{"formula": "Rh4P4SeS3", "sg": "R3", "xc": "mBJ", "hole effective mass mh* harmonically averaged over directions [m₀]": 0.530, "median photon energy hν for optical transitions [eV]": 3.853}
{"formula": "potassium tetraiodoaurate", "sg": "P21/c", "case": "(0 0 1)-oriented surface, 6.8 Å thin film", "xc": "DFT-r2SCAN", "conduction band minimum below the vacuum level [eV]": 4.92}
{"formula": "neodymium ditelluride", "sg": "P4/nmm", "xc": "rMS-RPBEl", "volume [Å³/atom]": 30.9, "measured": "volume 29.30 Å³/atom (diffraction)"}
{"formula": "beryllium zinc mercury telluride BeZnHg3Te5", "sg": "Pm", "xc": "DFT-r2SCAN", "me* [m₀]": 0.04}
{"formula": "SrCu2AsSb", "sg": "P4/nmm", "case": "(1 0 0)-oriented surface, 4.4 Å thin film", "xc": "DFT-PBEsol", "surface formation energy [J/m²]": 0.71}
{"formula": "uranium palladium antimonide UPdSb2", "sg": "P4/nmm", "case": "V_Pd (q = 0) center, 32-atom supercell", "xc": "DFT-PBEsol", "average DOS within approximately ±0.4 eV of the Fermi level [states/eV per atom]": 1.803, "spin polarisation in the vicinity of the Fermi level [%]": 0.71, "total spin magnetic moment of the cell [Bohr magnetons]": 0.139, "maximum spin magnetic moment on a single atom [Bohr magnetons]": 1.785}
{"formula": "TiS3", "sg": "P21/m", "case": "Co substituting for Ti, 12.5% Co", "xc": "r2SCAN+rVV10", "a-axis length [Å]": 4.950, "cell parameter along the b axis [Å]": 3.429, "c-axis length [Å]": 8.892, "average distance from the impurity site to the 8 nearest atoms [Å]": 2.593, "relative change in mean atomic volume [%]": 0.745}
{"formula": "BaMgAuZn intermetallic", "sg": "R3m", "case": "(11-20)-oriented surface, 9.4 Å thin film", "xc": "rev-vdW-DF2", "average DOS within approximately ±0.2 eV of the Fermi level [states/eV per atom]": 0.652}
{"formula": "CdHg4Se3Te2", "sg": "Imm2", "case": "(1 0 0)-oriented surface, 8.9 Å thin film", "xc": "DFT (LDA)", "calculated minimum direct band gap [eV]": 0.741}
{"formula": "Rh3Al4 intermetallic", "sg": "R-3m", "case": "(10-11)-oriented surface, 10.7 Å thin film", "xc": "HISS", "average DOS within approximately ±0.2 eV of the Fermi level [states/eV per atom]": 0.356}
{"formula": "magnesium cadmium zinc selenide MgCdZn2Se4", "sg": "I-42m", "case": "Ag_Mg center, on 1 of 5 sublattice sites", "xc": "MACE-MPA-0+D3(BJ) (machine-learned potential)", "substitution energy E_sub [eV]": 2.52}
{"formula": "D019 Fe3Ga", "sg": "P63/mmc", "case": "(10-10)-oriented surface, 13.2 Å thin film", "xc": "DFT-HSE06", "net magnetic moment μ [Bohr magnetons per atom]": 2.02}
{"formula": "MgHg2STe2", "sg": "Cm", "case": "P substituting for Te (next to 3 Hg and 1 Mg), 1 in 12", "xc": "MACE-MPA-0 (machine-learned potential)", "substitution energy E_sub [eV]": 0.95}
{"formula": "Au7Zn intermetallic", "sg": "Fm-3m", "case": "Al_Zn center, on 1 of 4 sublattice sites", "xc": "DFT-HSE06", "average DOS within approximately ±0.4 eV of the Fermi level [states/eV per atom]": 0.256}
{"formula": "Au8ZnAl2 intermetallic", "sg": "P-1", "case": "(0 0 1)-oriented surface, 19.8 Å thin film", "xc": "PET-OMAD-S (machine-learned potential)", "surface formation energy [J/m²]": 0.95}
{"formula": "tungsten aluminum oxide WAlO4", "sg": "C2/m", "case": "Ti_Al center, on 1 of 8 sublattice sites", "xc": "DFT-r2SCAN", "remark": "doubtful: a missing or small moment may come from starting with too little spin, or none", "average distance from the impurity site to the 6 nearest atoms [Å]": 1.967}
{"formula": "Fe2Pd6Cu intermetallic", "sg": "Fmmm", "case": "(1 0 0)-oriented surface, 5.8 Å thin film", "xc": "DFT-PBEsol", "mean nearest-neighbor separation [Å]": 2.533, "geometric slab thickness excluding atomic radii [Å]": 3.910, "minimum interatomic distance [Å]": 2.515}
{"formula": "Zr2Pt2Te2SSe5", "sg": "Pm", "xc": "rev-vdW-DF2", "calculated bandgap [eV]": 0.00}
{"formula": "manganese nickel gold nitride Mn4NiAuN2", "sg": "P-6m2", "case": "(11-20)-oriented surface, 4.2 Å thin film", "xc": "DFT-r2SCAN", "net magnetic moment μ [Bohr magnetons per atom]": 2.07}
{"formula": "Y2CF2", "case": "(11-20)-oriented slab, thickness t ≈ 7 Å (ordered-cell indices), Bi substitution at the outermost Y sites", "xc": "DFT-PBEsol", "mean nearest-neighbor separation [Å]": 2.145, "thickness excluding van der Waals radii [Å]": 7.616, "nearest-neighbour separation between a substitutional atom and the host film [Å]": 2.144}
{"formula": "K3CuC4N4", "sg": "R3c", "xc": "evGW0@r2SCAN", "calculated largest Eg near the Fermi energy [eV]": 6.944, "calculated energy gap between occupied and unoccupied states [eV]": 6.944}
{"formula": "FeCo3Pt intermetallic", "sg": "P21/m", "case": "(0 1 0)-oriented surface, 5.4 Å thin film", "xc": "EV93", "net magnetic moment μ [Bohr magnetons per atom]": 1.82}
{"formula": "AlBP2", "sg": "Pmn21", "case": "Ga_Al center, on 1 of 8 sublattice sites", "xc": "PET-OMat-S (machine-learned potential)", "substitution energy E_sub [eV]": 0.35}
{"formula": "Ga4NP2As", "sg": "Cm", "case": "S_P center (site 2 of 4), on 1 of 12 sublattice sites", "xc": "DFT-PBEsol", "substitution energy E_sub [eV]": 0.19}
{"formula": "Rb5Cl4I", "sg": "C2/m", "case": "(1 0 0)-oriented surface, 20.5 Å thin film", "xc": "DFT (LDA)", "remark": "doubtful: it includes the strain energy of another functional's geometry", "surface formation energy [J/m²]": 0.27}
{"formula": "TiPd3Zn2 intermetallic", "sg": "P4/mmm", "case": "(1 1 0)-oriented surface, 8.1 Å thin film", "xc": "AM05", "net magnetic moment μ [Bohr magnetons per atom]": 0.06}
{"formula": "NbPd2Al3 intermetallic", "sg": "P4/mmm", "xc": "DFT-r2SCAN", "a-axis length [Å]": 2.945, "c-axis length [Å]": 10.38}
{"formula": "Pt5Al", "sg": "P4/mmm", "case": "(110) surface, 3.9 Å film", "xc": "DFT-PBEsol", "work function Φ [eV]": 5.48}
{"formula": "radium lanthanum osmium oxide Ra2LaOsO6", "sg": "Fm-3m", "xc": "DFT-r2SCAN", "remark": "not the ground state", "a-axis length [Å]": 8.675, "theoretical density [g/cc]": 8.925, "mean nearest-neighbor separation [Å]": 2.232, "minimum interatomic distance [Å]": 1.972}
{"formula": "Pd3Ni intermetallic", "sg": "I4/mmm", "case": "(1 0 0)-oriented surface, 3.8 Å thin film", "xc": "DFT-PBEsol", "surface formation energy [J/m²]": 1.95}
{"formula": "Ga6Al2P4SbAs3", "sg": "Cm", "xc": "DFT-HSE06", "average distance from Sb to its 4 nearest neighbors [Å]": 2.571, "average distance from As to its 4 nearest neighbors [Å]": 2.457}
{"formula": "FePtPd2", "sg": "P4/mmm", "case": "neutral Pd-on-Fe antisite, 32-atom cell, from the pure elements", "xc": "BEEF-vdW", "remark": "doubtful: it includes the strain energy of another functional's geometry", "formation enthalpy [eV]": 0.39}